First-principles data

Compound; Space group; Theory; Remark; Result; measured
PtZrO4; P-421m; DFT-HSE06; -; calculated least direct gap 2.90 eV; -
Ni9O10; P-1; r2SCAN+U; -; calculated least direct gap 0.75 eV; -
TiW2O6; Pbcn; DFT-HSE06; -; "calculated least direct gap 0.24 eV; calculated band gap with spin-orbit coupling 0.18 eV"; -
NdTaO4; I-4; DFT-HSE06; 4f levels left out; calculated least direct gap 5.94 eV; -
Pb3Ti2SnO12; P-1; DFT-HSE06; -; "calculated least direct gap 2.54 eV; calculated band gap with spin-orbit coupling 2.57 eV"; -
barium orthotitanate (Ba2TiO4); Pnma; DFT-HSE06; -; "calculated least direct gap 3.72 eV; calculated band gap with spin-orbit coupling 3.51 eV"; -
YAuO2; R-3m; DFT-HSE06; -; calculated least direct gap 3.61 eV; -
copper(I) vanadate (Cu3VO4); I-42m; DFT-HSE06; -; calculated least direct gap 2.01 eV; optical gap 1.17 eV (roughly, at an unstated temperature, by diffuse reflectance, on a powder)